[GGA-PBEsol] Ti4As4TeSe3 (space group C2) (remark: doubtful: it relaxed to a cell whose proportions differ from the given one's by over 8%): bulk modulus B = 107 GPa
[TASK] BeHg2MgTe4 (space group I-4): electron effective mass = 0.17 mₑ
[SevenNet-l3i5 (machine-learned potential)] GaAl5 (space group P-6m2): cell volume per atom = 16.8 A^3/atom
[HSE] LiScSn2O6 (space group R3): calculated E_gap = 4.36 eV
[SOGGA11] MgCdZr2Zn2 (space group Imma): cell volume per atom = 20.6 A^3/atom
[vdW-DF-cx] CaLaNi (space group Cmcm): heat of formation = -0.15 eV per atom
[HISS] SrPdIn (space group C2/m): calculated E_gap = 0.00 eV
[revTPSS] Sc2Y (space group I4/mmm): heat of formation = 0.07 eV per atom
[GGA-PBEsol] BaSr3Zn4O8 (space group Pm): bulk modulus B = 102 GPa
[BEEF-vdW] Li2CsI3 (space group P-4m2), P = 4 GPa: cell volume per atom = 32.5 A^3/atom
[GGA-PBEsol] AlP (space group P42/mnm), uniaxially strained by +3% along [001]: softest optical mode frequency at q = 0 (negative if unstable) = 38.68 cm^-1, lattice thermal conductivity (κ_xx + κ_yy + κ_zz)/3 at 300 K = 39.72 W/mK, lattice thermal conductivity perpendicular to the c axis at 300 K = 32.85 W/mK, lattice thermal conductivity in the c direction at 300 K = 53.47 W/mK, orientation-averaged phonon thermal conductivity at 300 K for isotopically pure material = 39.72 W/mK; vs expt.: unstrained AlP (F-43m): thermal conductivity = 0.9 W/(cm K) (300 K); unstrained AlP (zincblende, F-43m): thermal conductivity = 0.9 W/(cm K)
[GGA-PBEsol] Zr4AuSnC2 (space group P-6m2): Voigt–Reuss–Hill shear modulus = 68.22 GPa, Hill-averaged Young's modulus = 177.6 GPa, elastic stiffness c11 = 256.5 GPa, elastic stiffness c12 = 93.22 GPa, elastic stiffness c13 = 96.07 GPa, elastic stiffness c33 = 260.2 GPa
[rVV10] SnI2 (space group C2/m): calculated lowest direct bandgap = 1.763 eV; vs expt.: SnI2 (layered 2H-PbI2 type (1T) monolayer, P-3m1): band gap = 2.9 eV (monolayer, film, scanning tunnelling spectroscopy)
[PET-MAD-S 1.6+D3(BJ) (machine-learned potential)] Y3CuSnS7 (space group P63): cell volume per atom = 21.0 A^3/atom
[GGA-PBEsol] wurtzite AlN (space group P63mc), +2.25% shear strain between [0001] and [1-100]: ΔE vs. the undeformed cell = 1.836 meV/atom, shear stress = 2.492 GPa
[r²SCAN] Cu2In2SeSTe2 (space group C2): average of the 4 shortest interatomic distances from the In site = 2.694 angstrom
[HSE] marcasite-type RuN2, uniaxially strained by +1.5% along [001]: N(E) within ~0.2 eV of E_F = 0.228 states/eV per atom, ΔE vs. the undeformed cell = 1.647 meV/atom, uniaxial stress (tension positive) = 4.853 GPa
[DD-RSH-CAM] ScAl4As5 (space group I-4), on the lattice of GaAl4As5: calculated lowest direct bandgap = 2.645 eV
[r²SCAN] WAlS3O (space group P-1): shear sound speed (polycrystalline) = 3.014 km s⁻¹, elastic Debye temperature θ_D = 378.8 K
[PET-OMAD-S (machine-learned potential)] Sr2CaPbS4 (space group P2/m): cell volume per atom = 25.4 A^3/atom
[r²SCAN+SOC] MoCuAl4 (space group P4/mmm): cell volume per atom = 17.0 A^3/atom
[DFT-LDA] BiYO3 (space group R-3): heat of formation = -2.73 eV per atom
[PET-OMAD-S+D3(BJ) (machine-learned potential)] ordered In0.5Al0.5N (space group R-3m), +2.4% (0001) biaxial strain: lattice thermal conductivity (κ_xx + κ_yy + κ_zz)/3 at 300 K = 8.756 W/mK, lattice thermal conductivity perpendicular to the c axis at 300 K = 7.940 W/mK, lattice thermal conductivity in the c direction at 300 K = 10.39 W/mK, orientation-averaged phonon thermal conductivity at 300 K for isotopically pure material = 8.762 W/mK
[r²SCAN] LaY5Mo2O12 (space group P1): average distance between La and its 6 nearest neighbours = 2.407 angstrom